- AuSnAs (space group R3m, no. 160): PBEsol mean electron effective mass 0.06 m_e
- tetragonal rutile SnO₂, -4.5% [110] uniaxial strain: PBEsol volume 11.8 Å³/atom; vs observed: unstrained SnO2 (P42/mnm): volume = 11.92 Å³/atom (diffraction)
- Li₃NbSe₃Te (space group R3m, no. 160): r2SCAN mean electron effective mass 1.62 m_e
- Nb₃Ir₂NiZnAl₂ (space group Amm2, no. 38): r2SCAN volume 15.1 Å³/atom
- K₂ZrO₃ (space group Cmmm, no. 65): HSE12 calculated smallest direct gap 4.433 eV
- FeBe3 (space group P4/mmm), -0.8% uniaxial strain along [110]: PBEsol (remark: not the ground state) mean transverse strain 0.157 %
- Ta2PdAu3 (space group P4mm): r2SCAN lowest optical phonon at the zone centre (negative if imaginary) 66.13 cm⁻¹
- RbK₂ReO₄ (space group I-4, no. 82), -0.8% biaxial strain parallel to (001): SevenNet-0 (machine-learned potential) volume 20.8 Å³/atom
- AlIn₃NP₃ (space group Cm, no. 8): PET-OMat-S (machine-learned potential) highest zone-centre vibration of the computed cell 640.7 cm⁻¹, energy of mixing from In4NP3 and Al4NP3 in the Cm structure -33.19 meV/atom
- Mg₃Y₂La (space group P4/mmm, no. 123): r2SCAN formation energy -0.12 eV/atom
- GeSi₄C₅ (space group I-4m2, no. 119), same cell size and shape as SnSi₄C₅: mBJ calculated band gap 2.32 eV
- V₂Ga₃ (space group C2/m, no. 12), same cell size and shape as V₂Al₃: PBEsol (remark: without LO-TO splitting) highest zone-center phonon frequency 279 cm-1
- CoPt₃ (space group Pm-3m, no. 221): r²SCAN+rVV10 (remark: doubtful: the run may have ended in a false, metastable or unconverged electronic or spin state) density of states within about 0.2 eV of the Fermi level 1.363 states/eV per atom, mean Fermi velocity 3.086 10⁵ m/s, spin polarisation near the Fermi level -53.74 %, largest spin moment on one atom 2.245 μB; vs observed: ordered moment = 1.64 μB (Cu3Au type, for Co, atomically ordered)
- TiNiSi₄ (space group P4/mmm, no. 123), +1.6% biaxial strain parallel to (100): SevenNet-0 (machine-learned potential) energy relative to the unstrained cell 3.534 meV/atom, mean in-plane stress, positive in tension 2.315 GPa
- ScZr₃Sn₂ (space group P-4m2, no. 115): r2SCAN calculated band gap 0.00 eV
- Ru₂Al₃ (space group I4/mmm, no. 139), -3% biaxial strain parallel to (110): PET-MAD-S 1.6 (machine-learned potential) volume 13.0 Å³/atom